Computed values

| compound | space group | case | method | remark | result | measured |
|---|---|---|---|---|---|---|
| sulphotsumoite (Bi3STe2) | - | I-on-S substitution, on 1 of 6 sublattice sites | PBE+D3(BJ) | - | substitutional energy 0.07 eV | - |
| aluminum orthoniobate (AlNbO4) | Pnc2 | (010) facet, 11.5 Å thick film | r²SCAN | doubtful: it includes the strain energy of another functional's geometry | E_surf 2.01 J/m² | - |
| ordered TiSi0.5Ge0.5 | Pmmm | neutral missing Ge atom, 32-atom cell, μ_i = μ_i(pure element) | GGA-PBE | - | formation energy E_f 2.04 eV | - |
| gamma-cuprous iodide | - | - | GGA-PBE | - | average volume per atom 28.5 Å³ per atom | volume 29.08 Å³/atom (diffraction) |